## CdMnBi2 in P4/nmm
PET-OMat-S (machine-learned potential) results
remark: not the ground state
lowest optical phonon at the zone centre (negative if imaginary): -35.94 cm⁻¹

## w-AlN
GGA-PBE results
volume: 11 Å³/atom
lab value: volume = 10.43 Å³/atom (diffraction)

## cubic perovskite SrRuO3
r²SCAN results
remark: doubtful
net magnetic moment: 0.4 μB/atom
lab value: SrRuO3 (orthorhombic perovskite, Pnma): saturation moment per atom = 0.32 μB (single crystal, magnetization)

## HfTi6C2N5 in R3m, -2.4% biaxial strain in the (0001) plane
MACE-MPA-0 (machine-learned potential) results
energy relative to the unstrained cell: 19.02 meV/atom
mean in-plane stress, positive in tension: -12.90 GPa

## NiPd in R-3m
GGA-PBEsol results
volume: 13 Å³/atom

## InGaSb2 in R-3m
r2SCAN+SOC results
remark: doubtful: it includes the strain energy of another functional's geometry
formation energy: 0.0 eV/atom

## Fe4Co3Pd in Im-3m, +1.5% axial strain in the [111] direction
EAM (force field) results
volume: 12 Å³/atom

## K2NiF4-type Sr2SnO4 in I4/mmm, -1% isotropic strain within the (001) plane
GLLB-SC results
theoretical band gap: 5.7 eV
lab value: unstrained Sr2SnO4 (Cmce): optical gap = 4.6 eV (roughly, at an unstated temperature, by optical absorption)